Simulation summary

ordered Sn0.25Si0.25Ge0.5 (space group Pmm2, orthorhombic), at 3 GPa; GFN1-xTB (tight binding); lowest zone-center optical phonon frequency (negative if imaginary) 22.16 cm^-1
BiGeSbTe4, 2D sheet; PBEsol; cell length a 4.219 Å; nearest-neighbor distance averaged over all atoms 2.964 Å; height difference Δz between the highest and lowest atoms 11.01 Å
Na5NiO2S (space group P4/mmm, tetragonal), +2% biaxial strain parallel to (100); PBEsol; density of electronic states g(E) within roughly 0.2 eV on either side of the Fermi level 0.612 states/eV per atom; spin polarization near the Fermi level -100 %; largest local spin magnetic moment μ_spin 0.786 μB; E_strain 4.283 meV per atom; direction-averaged in-plane stress σ_ip (positive for tension) 1.857 GPa
C6Ge5Pb (space group P3m1, trigonal); r²SCAN+D3(BJ); electron band mass 0.40 mₑ
titanium(III) bromide, 2D sheet, biaxial in-plane strain ε = +0.75%; LDA; work function φ 5.01 eV
YScGa4N6 (space group Cm); PBEsol; formation energy -0.94 eV per atom
lanthanum nickel arsenide LaNiAs (space group P6_3/mmc, hexagonal); PBE; cell length a 4.186 Å; unit-cell parameter c 16.34 Å [measured: a = 4.162, c = 16.361 Å (X-ray diffraction)]
KSnF3 (space group Pm-3m); PBE; volume per atom 20.8 Å^3/atom [measured: KSnF3 (P-1): volume 19.00 Å³/atom (293 K, diffraction)]
tin tungsten oxide SnWO5 (space group Pmm2, orthorhombic), at 12 GPa; r²SCAN; cell length a 3.760 Å; unit-cell parameter b 13.09 Å; unit-cell parameter c 3.757 Å; crystal density 6.872 g/cm3; nearest-neighbor distance averaged over all atoms 1.862 Å; smallest first-neighbour distance of oxygen 1.769 Å
intermetallic MnRh (space group Pm-3m, cubic), -1% biaxial strain parallel to (001); PBEsol; magnetic moment 2.01 Bohr magnetons per atom
B1 barium monotelluride, uniaxial strain ∥ [001]: +1.2%; GW (G0W0 from PBE); computed E_g^dir 3.046 eV
Nb3VO8 (space group Cmmm), +2.4% uniaxial strain along [001]; HSE06; largest local spin magnetic moment μ_spin 2.403 μB
intermetallic Mg3Au (space group P6_3/mmc, hexagonal); r²SCAN (remark: doubtful: the k-mesh, or the interpolation on it, may be too coarse); density of states at the Fermi energy 0.250 states/eV per atom
ordered AlAs0.5Sb0.5 (space group P-4m2, tetragonal), uniaxial strain ∥ [110]: +1%; PET-MAD-S 1.6 (machine-learned potential); volume per atom 26.2 Å^3/atom
iron nickel boride Fe3NiB4 (space group Pm, monoclinic), +2.4% (010) biaxial strain, out-of-plane dimension fixed; PBE; nearest-neighbor distance averaged over all atoms 1.979 Å; smallest first-neighbour distance of iron 2.141 Å; longest Fe bond length in the first coordination shell 2.234 Å
lanthanum iron boride LaFe12B6 (space group R-3m, rhombohedral); PBE; cell length a 9.617 Å; unit-cell parameter c 7.474 Å [measured: a = 9.618 Å (SrNi12B6 type, 298 K)]
O9STe2 (space group Cmmm, orthorhombic); r²SCAN; volume per atom 12.8 Å^3/atom
Cu3Au-type Au3Li, at the lattice parameters of NiAu3; RPBE (remark: doubtful); density of electronic states g(E) within roughly 0.2 eV on either side of the Fermi level 0.330 states/eV per atom; average electron speed at the Fermi level 7.727 10⁵ m/s
ordered Mg0.5Hg0.5Se (space group P-4m2, tetragonal), at the lattice parameters of CdHgSe2; LDA; incompressibility 48 GPa
CGeO4 (space group F-43m, cubic); SevenNet-l3i5+D3(BJ) (machine-learned potential); volume per atom 15.2 Å^3/atom
hafnium(IV) oxide (space group Pa-3, cubic); PET-OMAD-S (machine-learned potential); volume per atom 11.2 Å^3/atom [measured: HfO2 (P21/c): volume 11.53 Å³/atom (diffraction)]
copper monoxide, 2D sheet, at the lattice parameters of SnO; LDA; density of electronic states g(E) within roughly 0.4 eV on either side of the Fermi level 0.434 states/eV per atom
Nb3AsP2 (space group Cm), Cm order with 42% unlike pairs; r²SCAN; density of electronic states g(E) within roughly 0.4 eV on either side of the Fermi level 0.241 states/eV per atom
H2SO3 (space group P1); PBEsol+D3(BJ); computed energy band gap 5.29 eV